According to r2SCAN, ilmenite-type NaNbO3 in R-3 has a lattice parameter a of 5.343 angstrom, a lattice constant c of 15.54 angstrom, a density of 4.251 g/cm3 and an avg. NN distance rNN of 1.983 angstrom. In the lab, it shows a = 5.335, c = 15.611 Å (powder, Powder X-ray Rietveld refinement). In the lab, NaNbO3 (orthorhombic, Pbcm) shows a density of 4.55 g/cm³.
At the HSE06+D3 level, Al2SeSBr2 in P-1 shows a lattice parameter a of 7.503 angstrom, a b-axis lattice constant of 7.500 angstrom, a lattice constant c of 8.042 angstrom, a density of 3.114 g/cm3, an avg. NN distance rNN of 2.283 angstrom and a mean Se–neighbor distance (3 nearest neighbors) of 2.432 angstrom.
At the r2SCAN level, FeNi4 in Immm shows a lattice parameter a of 2.477 angstrom, a b-axis lattice constant of 3.501 angstrom, a lattice constant c of 12.43 angstrom, a density of 8.953 g/cm3, an avg. NN distance rNN of 2.456 angstrom and a shortest center-to-vertex distance in the Ni coordination polyhedron of 2.451 angstrom. In experiments on Fe0.2Ni0.8 (alloy, fcc, Fm-3m), the density is 8.65 g/cm³ (298 K).
At the r2SCAN level, Sn4Ge3Si3 in Imm2 shows a lattice parameter a of 4.198 angstrom, a b-axis lattice constant of 4.218 angstrom, a lattice constant c of 29.94 angstrom, a density of 4.867 g/cm3 and an avg. NN distance rNN of 2.548 angstrom.
According to r2SCAN, GaAl2BP4 in Amm2 has a lattice parameter a of 3.696 angstrom, a b-axis lattice constant of 7.413 angstrom, a lattice constant c of 10.61 angstrom, a density of 2.951 g/cm3 and an avg. NN distance rNN of 2.184 angstrom.
At the HSE06 level, BaCN2 in R-3m shows a lattice parameter a of 4.297 angstrom, a lattice constant c of 15.32 angstrom, a density of 3.606 g/cm3, an avg. NN distance rNN of 1.625 angstrom, a shortest center-to-vertex distance in the C coordination polyhedron of 1.230 angstrom and a longest C–neighbour distance in the first coordination sphere of 1.230 angstrom. Measurements on BaCN2 (orthorhombic, Pn21a or Pnma) find a density of 3.11 g/cm³ (single crystal, X-ray density, X-ray diffraction).
At the PBEsol level, B2 ScPt in Pm-3m shows a lattice parameter a of 3.260 angstrom, a density of 11.51 g/cm3 and an avg. NN distance rNN of 2.823 angstrom. When it is measured, a = 3.268 Å (CsCl type).
According to r2SCAN, Zn3SSe2 in I-4m2 (+2.4% biaxial strain in the (001) plane) has a lattice parameter a of 4.035 angstrom, a lattice constant c of 16.23 angstrom, a density of 4.855 g/cm3, an avg. NN distance rNN of 2.416 angstrom, a shortest center-to-vertex distance in the S coordination polyhedron of 2.375 angstrom and a longest S–neighbour distance in the first coordination sphere of 2.375 angstrom.
According to r2SCAN, Ba2Au in C2/m has a lattice parameter a of 5.746 angstrom, a b-axis lattice constant of 5.750 angstrom, a lattice constant c of 8.156 angstrom, a density of 6.212 g/cm3, an avg. NN distance rNN of 3.424 angstrom and a mean Au–neighbor distance (8 nearest neighbors) of 3.428 angstrom.
At the r2SCAN+D3(BJ) level, VTaCSe2 in P3m1 (+1.5% biaxial strain in the (11-20) plane) shows a lattice parameter a of 3.258 angstrom, a lattice constant c of 9.003 angstrom, a density of 8.138 g/cm3, an avg. NN distance rNN of 2.311 angstrom, a shortest center-to-vertex distance in the Se coordination polyhedron of 2.504 angstrom and a longest Se–neighbour distance in the first coordination sphere of 2.606 angstrom.
At the r2SCAN level, HfZrCoNi in Amm2 (-1% biaxial strain parallel to (001)) shows a lattice parameter a of 4.018 angstrom, a b-axis lattice constant of 3.183 angstrom, a lattice constant c of 9.930 angstrom, a density of 10.13 g/cm3, an avg. NN distance rNN of 2.620 angstrom and a shortest center-to-vertex distance in the Zr coordination polyhedron of 2.616 angstrom.
At the r2SCAN level, Sn2GeSi in Pmm2 (pressure: 0.5 GPa) shows a lattice parameter a of 4.230 angstrom, a b-axis lattice constant of 4.283 angstrom, a lattice constant c of 6.098 angstrom, a density of 5.082 g/cm3, an avg. NN distance rNN of 2.551 angstrom and a shortest center-to-vertex distance in the Si coordination polyhedron of 2.483 angstrom.
At the r2SCAN+rVV10 level, HfMoSe3Te in P3m1 shows a lattice parameter a of 3.508 angstrom, a lattice constant c of 13.43 angstrom, a density of 7.414 g/cm3 and an avg. NN distance rNN of 2.637 angstrom.
According to r2SCAN+D3(BJ), Hf2SnS2Se4 in P3m1 (uniaxial strain ε = +1% along [11-20]) has a lattice parameter a of 3.733 angstrom, a lattice constant c of 18.31 angstrom, a density of 6.394 g/cm3, an avg. NN distance rNN of 2.622 angstrom, a shortest center-to-vertex distance in the Se coordination polyhedron of 2.659 angstrom and a longest Se–neighbour distance in the first coordination sphere of 2.689 angstrom.
According to r2SCAN, GaN (gallium nitride) in R3m (+0.8% biaxial strain parallel to (0001)) has a lattice parameter a of 3.207 angstrom, a lattice constant c of 38.79 angstrom, a density of 6.038 g/cm3, an avg. NN distance rNN of 1.952 angstrom, a shortest center-to-vertex distance in the Ga coordination polyhedron of 1.950 angstrom and a longest Ga–neighbour distance in the first coordination sphere of 1.958 angstrom. As measured, unstrained GaN (P63mc) has a density of 6.1 g/cm³ (298 K).
According to r2SCAN, SnGe2Si5 in R3m has a lattice parameter a of 3.985 angstrom, a lattice constant c of 39.14 angstrom, a density of 3.743 g/cm3 and an avg. NN distance rNN of 2.396 angstrom.
According to r2SCAN, AgCuAl6 in Fm-3m has a lattice parameter a of 7.937 angstrom, a density of 4.428 g/cm3 and an avg. NN distance rNN of 2.806 angstrom.
According to HSE06+D3, Al2Te5 in Cmc21 has a lattice parameter a of 4.143 angstrom, a b-axis lattice constant of 16.06 angstrom, a lattice constant c of 13.96 angstrom, a density of 4.950 g/cm3, an avg. NN distance rNN of 2.655 angstrom and a shortest center-to-vertex distance in the Te coordination polyhedron of 2.563 angstrom.
At the r2SCAN level, InGa4AlP6 in P3m1 shows a lattice parameter a of 3.908 angstrom, a lattice constant c of 19.21 angstrom, a density of 3.963 g/cm3 and an avg. NN distance rNN of 2.373 angstrom.
At the r2SCAN level, TaN (tantalum nitride) in I41md shows a lattice parameter a of 2.906 angstrom, a lattice constant c of 10.25 angstrom, a density of 14.96 g/cm3, an avg. NN distance rNN of 2.218 angstrom, a shortest center-to-vertex distance in the Ta coordination polyhedron of 2.218 angstrom and a longest Ta–neighbour distance in the first coordination sphere of 2.258 angstrom. In the lab, TaN (hexagonal, P-62m) shows a density of 14.1 g/cm³ (directly measured, not X-ray density).
At the r2SCAN+rVV10 level, MgAu2F8 in C2/m shows a lattice parameter a of 8.842 angstrom, a b-axis lattice constant of 6.432 angstrom, a density of 6.416 g/cm3, an avg. NN distance rNN of 1.934 angstrom and a cell angle beta (conventional cell) of 102.7 degrees.
At the HSE06+D3 level, F (fluorine) in P63/m (pressure: 4 GPa) (remark: doubtful: two programs disagree under rVV10) shows a lattice parameter a of 7.946 angstrom, a lattice constant c of 2.813 angstrom, a density of 2.461 g/cm3, an avg. NN distance rNN of 1.386 angstrom, a shortest center-to-vertex distance in the F coordination polyhedron of 1.386 angstrom and a longest F–neighbour distance in the first coordination sphere of 1.386 angstrom. Experiment gives F2 (solid) at ambient pressure a density of 1.9 g/cm³.
At the r2SCAN level, BiSbGeO5 in Cm shows a lattice parameter a of 5.397 angstrom, a b-axis lattice constant of 15.91 angstrom, a lattice constant c of 5.428 angstrom, a density of 6.891 g/cm3, an avg. NN distance rNN of 1.902 angstrom and a cell angle beta (conventional cell) of 91.40 degrees.
According to r2SCAN, Ti4GaGeN2 in P-6m2 has a lattice parameter a of 3.007 angstrom, a lattice constant c of 13.09 angstrom, a density of 5.865 g/cm3 and an avg. NN distance rNN of 2.246 angstrom.
At the r2SCAN+D3(BJ) level, HfZrTiS6 in Cm shows a lattice parameter a of 13.17 angstrom, a b-axis lattice constant of 3.576 angstrom, a lattice constant c of 8.494 angstrom, a density of 4.388 g/cm3, an avg. NN distance rNN of 2.480 angstrom and a cell angle beta (conventional cell) of 105.2 degrees.
At the HSE06 level, Zr2Pt2GaSb in I-42d shows a lattice parameter a of 6.273 angstrom, a lattice constant c of 12.53 angstrom, a density of 10.29 g/cm3, an avg. NN distance rNN of 2.679 angstrom, a shortest center-to-vertex distance in the Ga coordination polyhedron of 2.701 angstrom and a longest Ga–neighbour distance in the first coordination sphere of 2.701 angstrom.
At the r2SCAN level, In2GaAl2Sb5 in R3m (pressure: 2 GPa) shows a lattice parameter a of 4.412 angstrom, a lattice constant c of 54.16 angstrom, a density of 5.250 g/cm3, an avg. NN distance rNN of 2.677 angstrom, a shortest center-to-vertex distance in the Ga coordination polyhedron of 2.635 angstrom and a longest Ga–neighbour distance in the first coordination sphere of 2.678 angstrom.
At the PBEsol level, EuAgSeF in P4/nmm (+3% uniaxial strain along [110]) shows a lattice parameter a of 4.114 angstrom, a lattice constant c of 8.965 angstrom, a density of 7.834 g/cm3, an avg. NN distance rNN of 2.621 angstrom, a shortest center-to-vertex distance in the Se coordination polyhedron of 2.754 angstrom and a longest Se–neighbour distance in the first coordination sphere of 2.754 angstrom. When unstrained EuAgSeF (P4/nmm) is measured, a = 4.154 Å (powder, Rietveld refinement).
At the r2SCAN level, NiCu2In4 in R-3m (+2% biaxial strain parallel to (0001)) shows a lattice parameter a of 4.310 angstrom, a lattice constant c of 25.53 angstrom, a density of 7.826 g/cm3, an avg. NN distance rNN of 2.559 angstrom, a shortest center-to-vertex distance in the Cu coordination polyhedron of 2.387 angstrom and a longest Cu–neighbour distance in the first coordination sphere of 2.808 angstrom.
At the HSE06 level, InBNP in P3m1 (at 5 GPa) shows a lattice parameter a of 3.307 angstrom, a lattice constant c of 5.619 angstrom, a density of 5.323 g/cm3, an avg. NN distance rNN of 1.801 angstrom, a shortest center-to-vertex distance in the B coordination polyhedron of 1.527 angstrom and a longest B–neighbour distance in the first coordination sphere of 1.527 angstrom.
According to r2SCAN, Sc2InAlN4 in Pm (+1% biaxial strain parallel to (010)) has a lattice parameter a of 5.296 angstrom, a b-axis lattice constant of 3.404 angstrom, a lattice constant c of 6.076 angstrom, a density of 4.362 g/cm3, an avg. NN distance rNN of 2.008 angstrom and a shortest center-to-vertex distance in the In coordination polyhedron of 2.167 angstrom.
At the PBEsol level, Sn3As2SeS5 in P1 shows a lattice parameter a of 6.541 angstrom, a b-axis lattice constant of 6.802 angstrom, a lattice constant c of 7.031 angstrom, a density of 4.510 g/cm3, an avg. NN distance rNN of 2.456 angstrom and a shortest center-to-vertex distance in the As coordination polyhedron of 2.275 angstrom.